The (010) surface of Ga3AlN4 (Cm) (4.7 Å film) was studied in GGA-PBEsol, where its γ$_{surf}$ equals 2.1 J/m2.
Within GGA-PBEsol, As1 In5 N2 P2 (I$\bar{4}$m2) is found to have a unit cell dimension a of 3.944 Å, a unit-cell parameter c of 27.58 Å, a density of 5.719 g/cc, a mean nearest-neighbour (NN) spacing of 2.357 Å and a min. internuclear distance of 2.247 Å.
the ferroelectric lithium tantalate (11$\bar{2}$0) surface (R3c) (film 5.1 angstroms in thickness) was studied in GGA-PBE (remark: doubtful: it includes the strain energy of another functional's geometry), where its γ$_{surf}$ equals 1.0 J/m2.
Within GGA-PBEsol, P substituting for Sb in AgSbO3 (Fd-3m) (1 in 8) is found to have a computed E$_{LUMO}$ − E$_{HOMO}$ of 0.126 eV.
Within rev-vdW-DF2, Na substituting for Li in LiAlO2 (P41212) (1 in 8) (remark: doubtful: it includes the strain energy of another functional's geometry) is found to have an energy of substitution of 1.0 eV.
A (001) film of Al2 Cu1 (~13 Å thick ({111} of the parent cubic lattice)) was studied in LDA, where its density of electronic states g(E) within roughly 0.2 eV on either side of the Fermi level equals 0.367 states/eV per atom.
the Al2 N1 P1 (11$\bar{2}$0) surface (P3m1) (film 7.0 angstroms in thickness) was studied in HSE06, where its computed smallest direct gap equals 2.395 eV.
Within PBE0@PBE, a sheet of α-bismuth selenide (3 ML) is found to have an electron affinity χ of 4.7 eV.
Cd4HgZnSe3Te3 (Cm) was studied in r²SCAN, where its avg. distance from Cd to its 4 NNs equals 2.745 Å and its avg. distance from Hg to its 4 NNs equals 2.736 Å.
Within GGA-PBEsol, the gallium selenide (11$\bar{2}$0) surface (P6$_3$/mmc) (film 9.6 angstroms in thickness) is found to have a workfunction of 5.1 eV. Experimentally, GaSe (P-6m2) has a work function of 5.2 eV (ultraviolet photoemission in ultrahigh vacuum).
the Ge1 Si2 (11$\bar{2}$0) surface (P3m1) (hydrogen-terminated film, 3.9 Å thick) was studied in GGA-PBEsol, where its valence band maximum below the vacuum level equals 5.0 eV.
the Ga1 In2 Sb3 (010) surface (Imm2) (film 13.8 angstroms in thickness) was studied in GGA-PBE, where its valence band maximum below the vacuum level equals 4.4 eV.
Ge replacing Si (Ge$_{\mathrm{Si}}$) (next to 4 Mo, 2 Si and 4 W) in Mo3 Si3 W2 (C2/c) (1 out of 12) was studied in MACE-MPA-0 (machine-learned potential), where its energy of substitution equals 1.2 eV.
Bi replacing Se (Bi$_{\mathrm{Se}}$) (next to 4 Cd) in Cd2 Se2 Te1 Zn1 (P3m1) (12.5% Bi-doped) was studied in r²SCAN (remark: doubtful: the moment doesn't fit the electron count, so bands are partly filled on this k-mesh), where its total spin magnetic moment of the cell equals 0.777 μ_B and its largest on-site spin moment equals 0.242 μ_B.
Within PBE+D3(BJ), the alumina (010) surface (Pnnm) (film 14.6 angstroms in thickness) (remark: doubtful: it includes the strain energy of another functional's geometry) is found to have a γ$_{surf}$ of 1.8 J/m2. When Al2O3 (phase not stated) is measured, the mean surface energy is 0.905 J/m² (polycrystal).
niobium tetrachloride (C2/m) was studied in GW (G0W0@PBE), where its computed band-gap energy equals 2.2 eV.
Within MACE-MPA-0 (machine-learned potential), a neutral S antisite on the W site (S$_{\mathrm{W}}$) (site 1 of 2) in a sheet of Nb1 S6 W2 (27-atom cell, μ$_i$ = μ$_i$(pure element)) is found to have a defect formation energy of 4.4 eV.
Within LDA, the gallium phosphate (100) surface (I$\bar{4}$) (film 10.0 angstroms in thickness) is found to have an electron affinity χ of 5.7 eV.
A neutral Si-on-Al antisite in LaAlSi (I41md) (30-atom cell) was studied in PBEsol+D3(BJ), where its computed E$_{LUMO}$ − E$_{HOMO}$ equals 0.000 eV.
the N2 Sc1 Y1 (110) surface (P4/mmm) (film 4.7 angstroms in thickness) was studied in GGA-PBE, where its computed smallest direct gap equals 0.352 eV.
Within GGA-PBE, the (11-20) surface of PbSnSSe (R3m) (8.5 Å film) is found to have a mean nearest-neighbour (NN) spacing of 2.720 Å, a film thickness (nucleus to nucleus) of 6.637 Å and a min. internuclear distance of 2.640 Å.
The (001) surface of rock-salt PbTe (Fm-3m) (16.1 Å film) was studied in WC (remark: doubtful: it includes the strain energy of another functional's geometry), where its γ$_{surf}$ equals 0.3 J/m2.
Within r²SCAN+D3(BJ), ordered GaTe$_{0.5}$Se$_{0.5}$ (R3m) (remark: doubtful: it includes the strain energy of another functional's geometry) is found to have an enthalpy of formation of -0.5 eV per atom.
Within LDA, a neutral Na antisite on the S site (Na$_{\mathrm{S}}$) (site 1 of 2) in K1 Na5 S6 (Amm2) (36-atom cell, μ$_i$ = μ$_i$(pure element)) (remark: doubtful) is found to have a defect formation energy of 0.2 eV.